Simulation summary

crystal & symmetry & case & experiment & functional & remark & maximum zone-center phonon frequency (no LO-TO splitting) [cm⁻¹] \\
\hline
ordered AlP$_{0.75}$As$_{0.25}$ & Amm2, orthorhombic & - & - & GGA-PBEsol & without LO-TO splitting & 426 \\
NbNiAl$_2$ & I4/mmm, tetragonal & - & - & GGA-PBE & without LO-TO splitting & 324 \\
Hg$_2$AsI & P3m1, trigonal & - & - & PET-MAD-S 1.6 (machine-learned potential) & without LO-TO splitting & 199 \\
CdHgSTe & P3m1, trigonal & (0001) in-plane biaxial strain of -2% & - & PW91 & without LO-TO splitting & 252 \\
InAs & Pa-3, cubic & - & InAs (zincblende, F-43m): highest zone-centre phonon 217.4 cm⁻¹ (300 K, polarized micro-Raman) & revPBE & without LO-TO splitting & 201 \\
In$_3$PAs$_2$ & P3m1, trigonal & uniaxial [0001] strain of +2% & - & DFT-LDA & without LO-TO splitting & 309 \\
LiGaO$_2$ & P4/mmm, tetragonal & under uniaxial strain of +1.6% in the [001] direction, other dimensions fixed & - & SevenNet-l3i5+D3(BJ) (machine-learned potential) & without LO-TO splitting & 593 \\
YHg & Pm-3m, cubic & - & - & WC & without LO-TO splitting & 102 \\
1T-SnSe$_2$ & P-3m1, trigonal & - & - & PBE+rVV10L & without LO-TO splitting & 238 \\
GaN & - & (0001) in-plane biaxial strain of +2% & unstrained GaN (P63mc): highest zone-centre phonon 692 cm⁻¹ (300 K, inelastic x-ray scattering) & r2SCAN meta-GGA & without LO-TO splitting & 681 \\
KScTi$_2$O$_6$ & I-42m, tetragonal & - & - & SevenNet-0 (machine-learned potential) & without LO-TO splitting & 756 \\
NiAs-type PtSn & P6$_3$/mmc, hexagonal & uniaxial [11-20] strain of -2% & - & optB88-vdW & without LO-TO splitting & 170 \\
2H-MoTe2 & P63/mmc & +3.6% uniaxial strain along [1-100] & unstrained MoTe2 (P63/mmc): highest zone-centre phonon 290 cm⁻¹ (micro-Raman) & rVV10 & without LO-TO splitting & 270 \\
zinc-blende InSb & F-43m & at 8 GPa & InSb (F-43m) at ambient pressure: highest zone-centre phonon 179.5 cm⁻¹ (300 K, THz-TDS and far-FTIR reflectivity) & r2SCAN meta-GGA & without LO-TO splitting & 208 \\
Zr$_2$GeSiO$_8$ & Cmm2, orthorhombic & - & - & GGA-PBE & without LO-TO splitting & 800 \\
WSnS$_4$ & P-6m2, hexagonal & - & - & rev-vdW-DF2 & without LO-TO splitting & 397 \\
altaite (PbTe) & - & uniaxial [001] strain of -1.2% & unstrained PbTe (Fm-3m): highest zone-centre phonon 31.69 cm⁻¹ (300 K, zone-centre TO phonon) & GFN1-xTB (tight binding) & without LO-TO splitting & 48 \\
WSe2 & - & sheet & - & GGA-PBE & without LO-TO splitting & 254 \\
YAlO$_3$ & R32, rhombohedral & - & - & MACE-MPA-0+D3(BJ) (machine-learned potential) & without LO-TO splitting & 692 \\
WSiC2 & R3m & - & - & PET-OMat-S (machine-learned potential) & without LO-TO splitting & 760 \\
ordered Ge$_{0.25}$Si$_{0.75}$ & Pmn2$_1$, orthorhombic & (010) in-plane biaxial strain of +3% & Ge0.25Si0.75 (diamond-type random alloy, Fd-3m): highest zone-centre phonon 502 cm⁻¹ (film, 300 K, Raman scattering) & GFN1-xTB (tight binding) & without LO-TO splitting & 404 \\
NaAlGe & F-43m, cubic & - & - & r2SCAN meta-GGA & without LO-TO splitting & 276 \\
Pb$_2$ZrSnO$_6$ & I4mm, tetragonal & - & - & DFT-LDA & without LO-TO splitting & 807 \\
ZrPCl & P-4m2, tetragonal & - & - & GGA-PBEsol & without LO-TO splitting & 324 \\